M'-LuO4Ta (P2/c) (pressure: 5 GPa) was studied in DFT (PBE), where its V/N equals 11.9 Å³/atom. Experiment gives LuO4Ta (P2/c) at ambient pressure a volume of 11.92 Å³/atom (diffraction).